DFT results

## ScZrS<sub>2</sub> in P6<sub>3</sub>/mmc, #194
PBEsol results
formation enthalpy: -1.78 eV atom⁻¹

## Cd<sub>3</sub>Se<sub>4</sub> in C222, #21
r2SCAN+rVV10 results
net magnetization: 0.00 μB/atom

## Ti<sub>2</sub>InC in P6<sub>3</sub>/mmc, #194, spin-orbit: if heavy
phonons alone in r2SCAN, at 300 K results
r2SCAN electron-phonon resistivity at 300 K, SOC-corrected where applicable: 11.88 uOhm cm
electronic mean free path ℓ at T = 300 K from r²SCAN, with any spin–orbit coupling correction included: 18.3 nm

## gadolinium metaborate in Cc, #9
r2SCAN results
formation enthalpy: -2.84 eV atom⁻¹

## WC-type zirconium monosulfide(20-21) surface
r2SCAN results
surface energy per unit area: 1.74 J m-2

## Sc<sub>2</sub>TiB<sub>4</sub>O in R-3m, #166, spin-orbit: if heavy
r2SCAN results
minimum over directions of the phonon-limited resistivity ρ at 300 K (r2SCAN, with SOC correction if any): 15.73 uOhm cm
resistivity anisotropy ρ<sub>max</sub>/ρ<sub>min</sub> (r2SCAN, with any spin-orbit correction): 1.69
ρ<sub>ph</sub>(77 K) from Ziman's formula (r2SCAN, with any SOC correction): 0.57 uOhm cm
phonon-limited TCR at 300 K: 0.524 % per K
electron Drude lifetime τ<sub>D</sub> at T = 300 K from r2SCAN, with spin–orbit correction if any: 21.1 fs
unscreened free-carrier plasma energy (r2SCAN meta-GGA, any SOC correction included): 3.56 eV

## Hg<sub>2</sub>ZnTe<sub>3</sub> in Cc, #9
r2SCAN results
mass per unit volume: 7.14 g/cm^3
formation energy with respect to competing phases: 6 meV/atom
atomization energy per atom: 1.85 eV atom⁻¹

## In7Ir9S24 in C2/m
r2SCAN+rVV10 results
calculated band gap E<sub>g</sub>: 0.77 eV

## Ba<sub>2</sub>LuTaS<sub>6</sub> in P2<sub>1</sub>/c, #14
Meep, on r2SCAN with the gap of HSE06 results
ER of the wire-grid polarizer (WGP) at 193 nm: 44.1 dB
transmission of the wire grid at 193 nm: 28 %

## Cu<sub>2</sub>GaBS<sub>4</sub> in Pna2<sub>1</sub>, #33
r2SCAN results
net magnetization: 0.00 μB/atom

## ZrPdPt<sub>2</sub> in Cmcm, #63
r2SCAN results
formation energy with respect to competing phases: 5 meV/atom

## 2H-copper(I) chromite, temperature: 300
r2SCAN+U results
remark: without scattering by spins
largest principal value of the r2SCAN+U BTE lattice thermal conductivity tensor at 300 K: 78.24 W/mK
r2SCAN+U BTE mean phonon thermal conductivity at 300 K neglecting phonon-isotope scattering: 69.54 W/mK
a-axis lattice thermal conductivity κ<sub>lat</sub> at 300 K (r2SCAN+U, phonon BTE): 62.06 W/mK
κ<sub>lat</sub>,b (300 K, BTE, r²SCAN+U): 62.06 W/mK
phonon thermal conductivity in the c direction at 300 K from the BTE with r2SCAN+U force constants: 78.24 W/mK
expt.: CuCrO2 (R-3m): thermal conductivity = 5.5 W/(m K) (polycrystal, 300 K)